rigid-ion Morse (force field) run on Mg₂SiGeO₆ [No. 12] finished: incompressibility = 203 GPa
GGA-PBEsol run on Lu₄Pd₃PtBi₄ [No. 215] finished: lowest q = 0 optical phonon frequency ν_opt (minus sign if imaginary) = 76.10 cm-1
GGA-PBEsol run on Sc₄TiVNi₆ [No. 12], under 15 GPa finished: calculated Eg = 0.00 eV
r²SCAN run on Mg₂Zn₂STeSe₂ [No. 25] finished: average distance from Se to its 4 nearest neighbors = 2.527 angstrom
HSE run on Mg3NSb [Pm-3m], at 10 GPa finished: calculated lowest direct band-gap energy E_dir = 1.548 eV; vs experiment: Mg3NSb (Pm-3m): smallest direct gap 1.3 eV (film, 295 K, optical absorption onset)
M06-SX run on CaWO4 [I41/amd] finished: calculated lowest direct band-gap energy E_dir = 6.589 eV
GGA-PBEsol run on VIr₂Ni₂ [No. 12] (remark: without LO-TO splitting) finished: highest phonon wavenumber at q = 0 (without LO–TO splitting) = 238 cm-1
r²SCAN run on Ge₄SSeTe₂ [No. 166], under 1.5 GPa finished: cell parameter a = 4.036 angstrom, lattice parameter c = 39.27 angstrom, density = 5.906 g cm⁻³, average nearest-neighbour interatomic distance = 2.810 angstrom, mean distance between the germanium site and the 6 closest atoms = 2.850 angstrom
HSE06+D3(BJ) run on InTe (indium monotelluride) [No. 12] finished: calculated Eg = 0.79 eV; vs experiment: InTe (tetragonal TlSe-type, I4/mcm): band gap 0.4 eV (77 K, scanning tunnelling spectroscopy)
GAM run on Sc₃In₃Ga₂N₈ [No. 10], (010) biaxial strain, ε = -2.4% finished: calculated Eg = 1.39 eV
HSE12s run on Pd₃CuSn₂ [No. 123] (remark: without LO-TO splitting) finished: highest phonon wavenumber at q = 0 (without LO–TO splitting) = 170 cm-1
r²SCAN run on WV3S8 [P-6m2], on the lattice of WMo3S8 finished: calculated Eg = 0.00 eV